Simulation summary

We ran PBEsol on Mg2Zn3O5 (I-4m2) (+0.75% uniaxial strain along [001]) (remark: doubtful: the differences between the cells may be largely numerical noise or rounding) and found that its hole effective mass (harmonic mean over directions) is 0.872 m_e. We ran RPBE on cubic Cs3AlF6 (Fm-3m) (+2% uniaxial strain along [111]) and found that its electron band mass is 0.46 m_e. We ran r2SCAN+D3(BJ) on HfPtS2Se2 (P3m1) (uniaxially strained by +2% along [1-100]) and found that its hole effective mass (harmonic mean over directions) is 1.315 m_e, its strain energy is 3.751 meV/atom and its uniaxial stress (tension positive) is 2.743 GPa. When spinel CuIn5S8 is calculated with PBEsol, the ΔEf is -0.57 eV per atom. We ran SevenNet-l3i5+D3(BJ) (machine-learned potential) on Al3As4In (Amm2) ((010) biaxial strain, ε = -0.5%) and found that its V/N is 24.1 Å³/atom. When Co8Cu2TaTi (R3m) (ε = -3% along [0001], all other strain components zero) is calculated with PBEsol, the mean nearest-neighbour distance is 2.378 Å, the minimum distance from Cu to its nearest neighbors is 2.610 Å and the maximum distance from Cu to its first-shell neighbors is 2.814 Å. When Ag4AsSbSr (R3m) (uniaxially strained by -1.6% along [0001]) is calculated with r2SCAN+rVV10, the DOS within ~0.2 eV of EF is 0.123 states/eV per atom. We ran TPSS on In8O16SiSn (P-1) (at p = 6 GPa) and found that its electron band mass is 0.22 m_e. We ran PBEsol on Hf3N2Zr (Amm2) (at p = 15 GPa) and found that its DOS within ~0.2 eV of EF is 0.424 states/eV per atom. We ran LDA on MgIn3 (I4/mmm) and found that its bulk modulus K is 47 GPa. When SiGe (P63/mmc) is calculated with revPBE, the V/N is 18.7 Å³/atom. When β-gallium(II) sulfide ((0001) biaxial strain, ε = +1.5%) is calculated with PBEsol+D3(BJ), the V/N is 21.1 Å³/atom. Measurements on unstrained GaS (P63/mmc) find a volume of 21.57 Å³/atom (diffraction). When a freestanding sheet of hafnium diselenide is calculated with HSE06, the computed smallest valence-to-conduction band gap at the same k-point is 2.208 eV. When GaInN2 (Cm) (uniaxially strained by -1.5% along [010]) is calculated with PBEsol, the strain energy is 1.948 meV/atom and the uniaxial stress (tension positive) is -3.090 GPa. When zinc telluride (R3m) is calculated with mBJ, the hole effective mass (harmonic mean over directions) is 0.332 m_e. When ZnTe (phase not stated) is measured, the hole mass is 0.6 m_e (300 K, zincblende and wurtzite not distinguished). We ran PBE on BiCuOTe (P4/nmm) ((001) biaxial strain, ε = +0.5%) (remark: doubtful) and found that its DOS within ~0.2 eV of EF is 0.092 states/eV per atom. When GeSn (P63mc) ((11-20) biaxial strain, ε = +2.4%) is calculated with LDA, the V/N is 29.2 Å³/atom. When CuLiPd2 (Fm-3m) (using the LiPd2Ge cell parameters) is calculated with PBE (remark: doubtful), the DOS within ~0.2 eV of EF is 0.431 states/eV per atom. When NbSiC2 (P3m1) (-0.75% uniaxial strain along [1-100]) is calculated with AM05, the DOS within ~0.4 eV of EF is 0.413 states/eV per atom. When NbSbTe5 (Pm) is calculated with PET-OMat-S (machine-learned potential), the V/N is 51.8 Å³/atom. We ran PBEsol on AlGa3N4 (Cm) (uniaxially strained by -1.5% along [001]) and found that its V/N is 11.1 Å³/atom. We ran HSE06@PBE on Cd2Te3Zn (I-4m2) and found that its computed smallest valence-to-conduction band gap at the same k-point is 1.612 eV. When BaIn6Zr (P4/mmm) is calculated with revPBE, the ΔEf is -0.23 eV per atom. We ran PET-OMAD-S (machine-learned potential) on AgNaO (P4/mmm) (at p = 2.5 GPa) (remark: without LO-TO splitting) and found that its highest optical phonon frequency at Γ is 630 1/cm.